Simulation summary

1. HfW2MoN4 [P-6m2], uniaxial [0001] strain of +1%: GGA-PBEsol volume 10.4 Å³ per atom
2. Li2SrNb2O7 [I4/mmm], +3% biaxial strain in the (001) plane: GGA-PBEsol computed band gap 1.56 eV
3. Hf4S3Te3Se2, sheet: GGA-PBE lattice constant a 3.782 Å, lattice constant b 13.10 Å, mean distance to the nearest neighbour 2.652 Å, height between the outermost atoms 3.926 Å, shortest distance from Te to its first shell of neighbours 2.884 Å, longest distance from Te to its first shell of neighbours 2.923 Å
4. Zr3GeO8 [P4/mmm], at 4.5 GPa: B3LYP+D3(BJ) (remark: doubtful: the step to a band edge, which was taken from another method's bands, may not hold here) computed band gap 1.94 eV
5. zinc-blende InP: PBE+D4 (remark: without LO-TO splitting) highest zone-center phonon 296 cm⁻¹; vs measured: highest zone-centre phonon 302 cm⁻¹ (zinc blende, confocal micro-Raman)
6. YScAl2N4 [Pmm2], -4.5% uniaxial strain along [100], other dimensions held: HSE06 computed band gap 1.63 eV
7. Li2BaTa2O7 [I4/mmm]: PBE0@PBE computed smallest direct gap 5.036 eV
8. WMoP2Br2 [P-6m2]: PBE+D3(BJ) density 7.731 g/cm³, mean distance to the nearest neighbour 2.538 Å, lattice constant a 3.196 Å, lattice constant c 12.18 Å, mean distance from the Br site to its 3 nearest neighbours 2.630 Å
9. MnCdZn2O4 [Pm]: GGA-PBE computed band gap 0.00 eV
10. Ga8P3As2Sb3 [Pm], (100) biaxial strain, ε = -1.2%: LDA computed band gap 0.21 eV
11. rock-salt TiN, (001) biaxial strain, ε = -1.5%: LDA lowest optical phonon at the zone centre (negative if imaginary) 532.6 cm⁻¹
12. ordered WSe1.5Te0.5 [P-6m2], ordered, space group P3m1, 15% unlike pairs: LDA electron effective mass 0.40 electron masses